DFT results

When reedmergnerite (NaSi<sub>3</sub>BO<sub>8</sub>) is calculated with PBE0, the C<sub>33</sub> is 114 GPa, the C<sub>44</sub> is 59.8 GPa and the C<sub>66</sub> is 38.2 GPa.

When hexagonal pentatitanium trisilicide is calculated with r²SCAN+rVV10, the C<sub>33</sub> is 290 GPa, the C<sub>44</sub> is 104 GPa and the C<sub>66</sub> is 93.6 GPa. Experimentally, Ti5Si3 (P63/mcm) has a C33 of 268 GPa (hexagonal Ti5Si3, 298 K), a C44 of 93 GPa (hexagonal Ti5Si3, 298 K) and a C66 of 89.3 GPa (single crystal, rectangular parallelepiped resonance).

When NH<sub>4</sub>Cl (ammonium chloride) [No. 215] is calculated with MS2, the C<sub>33</sub> is 47.2 GPa, the C<sub>44</sub> is 12.4 GPa and the C<sub>66</sub> is 12.4 GPa.

We ran r²SCAN0 on rock-salt cesium hydride and found that its C<sub>33</sub> is 24.7 GPa, its C<sub>44</sub> is 4.8 GPa and its C<sub>66</sub> is 4.8 GPa.